1. Cu5InSi2Se8 (P1), (1-11) surface: r2SCAN (remark: may be polar) surface formation energy 0.33 J/m2
2. Ac3Cu4Si4 (P-4m2): r2SCAN incompressibility 88 GPa
3. TlAl3Mo3O11 (P63mc), (10-13)-oriented surface: r2SCAN (remark: perhaps lowered by a distortion) surface formation energy 1.56 J/m2
4. WPt7 (Fm-3m): r2SCAN incompressibility 286 GPa
5. (H3O)2(NO2)(NO3)3 (P21): HSE06 calculated smallest valence-to-conduction band separation at the same k-point 4.88 eV
6. β-ZnCl2 (P21/c): r2SCAN+rVV10 volume 23.9 Å3/atom [experiment: volume = 25.33 Å³/atom (diffraction)]
7. TlCa5Co2(SeO3)8 (C2): r2SCAN+U calculated smallest valence-to-conduction band separation at the same k-point 1.98 eV, calculated band gap including spin-orbit coupling 1.99 eV
8. Hf2GeSeS4 (P3m1): HSE06 formation energy -1.36 eV per atom
9. WSiO5 (C2/c): r2SCAN+rVV10 total magnetic moment per atom 0.00 μB per atom
10. Cu2SiTeSe2 (Cc): r2SCAN+rVV10 formation energy -0.27 eV per atom
11. Mg2Co2SnGe (P4/nmm): r2SCAN formation energy -0.11 eV per atom
12. CaCl2 (Pa-3), (221)-oriented surface: r2SCAN+rVV10 surface formation energy 0.44 J/m2